First-principles data

formula, symmetry, case, observed, method, volume [Å³/atom]
hcp Ni, "P6_3/mmc, No. 194", biaxially strained by -1% in the (10-10) plane, unstrained Ni (Fm-3m): volume 10.94 Å³/atom (diffraction), MEAM (force field), 10.8
Sb4 Si1 Sn1 Zn2, "I-4, No. 82", -, -, WC, 29.6
Bi1 Cu2 F8 Sr1, "P-1, No. 2", -, -, DFT (PBEsol), 14.3
Pb2SnTiO6, P4/mmm, -, -, MACE-MPA-0 (machine-learned potential), 13.2
Co2 Sc2 Zr3, "C2/m, No. 12", under an applied pressure of 3 GPa, -, HSE06 hybrid DFT, 19.0
rock-salt CeN, -, biaxially strained by +1% in the (111) plane, unstrained CeN (Fm-3m): volume 15.73 Å³/atom (diffraction), MACE-MPA-0 (machine-learned potential), 16.3
Fe8Cd, I4/mmm, -, -, DFT (PBEsol), 12.1
Al4 Rh2 Ru1, "R3m, No. 160", biaxially strained by -1% in the (0001) plane, -, DFT (PBEsol), 14.1
Al4 Co1 Ir5, "P4/mmm, No. 123", under an applied pressure of 20 GPa, -, DFT (PBEsol), 12.4
F1 Te1 Y1, "P6_3/mmc, No. 194", "ε_[11-20] = +1.2%, uniaxial", -, r2SCAN meta-GGA, 24.7
C2H6IP, "Pbca, No. 61", -, -, PET-OMAD-S+D3(BJ) (machine-learned potential), 11.7
orthorhombic TaNi3, -, -, volume 12.34 Å³/atom (diffraction), HSE06 hybrid DFT, 11.9
Ni2 Se1 Te1 Y7, "Imm2, No. 44", "ε_[001] = -0.5%, uniaxial", -, r2SCAN meta-GGA, 25.6
H1 La1 S1, "P-6m2, No. 187", under an applied pressure of 9 GPa, -, DFT-LDA, 15.9
Ba2PrRuO6, P4/mmm, +3% uniaxial strain along [100], -, MACE-MPA-0 (machine-learned potential), 16.6
phenanthrene (C14H10), -, -, volume 10.09 Å³/atom (diffraction), rVV10, 9.4